scheelite-type CaMoO$_4$ (I4$_1$/a, #88), Sr dopant on a Ca site, 10% Sr by DD-PBE0 -> calculated largest E$_g$ near the Fermi energy 6.096 eV, calculated ε(lowest unoccupied) − ε(highest occupied) 6.096 eV [experimental value: undoped CaMoO4 (tetragonal scheelite, I41/a): band gap = 3.79 eV (powder, UV-vis diffuse reflectance)]
Be$_2$ZnTe$_3$ (Cc, #9), Ag dopant on a Zn site, 1 in 6 by DFT (LDA) -> calculated largest E$_g$ near the Fermi energy 2.075 eV, calculated ε(lowest unoccupied) − ε(highest occupied) 0.000 eV
IrNi5 (Amm2) by PET-OMat-S (machine-learned potential) -> polycrystalline shear modulus in the Voigt-Reuss-Hill approximation 78.38 GPa, VRH Young's modulus 209.7 GPa, Poisson's ratio (Hill) 0.338, polycrystalline longitudinal sound velocity 5.249 km/s, speed of sound (shear waves, polycrystal) 2.598 km/s, Debye temperature Θ$_D$ from the average sound velocity 383.8 K
Y$_2$C electride (R$\bar{3}$m, #166) by DFT (LDA) -> calculated bandgap 0.00 eV [experimental value: band gap = 0 eV (metallic, no gap)]
LiNbO3-type ZnTiO3 (R3c), Na substituting for Zn, 1 in 8 by DFT-r2SCAN -> lattice parameter a 5.102 Å, lattice parameter c 13.75 Å, average distance from the dopant site to its 6 nearest neighbors 2.273 Å, ΔV/V (per-atom volumes) 0.787 %
Mg$_5$Pd$_2$Cu (Pbam, #55), Al dopant on a Mg site (13-fold site), 1 in 20 by DFT-PBEsol -> DOS within ~0.4 eV of E$_F$ 0.338 states/eV per atom
Ti$_3$Mo$_2$Pt (110) surface (P4/mmm, #123), 8.9 Å film by DFT-r2SCAN -> E$_{surf}$ 2.25 J/m^2
CoPdNi (100) surface (C2/m, #12), 10.6 Å film by r2SCAN+rVV10 -> net magnetization 1.03 μB/atom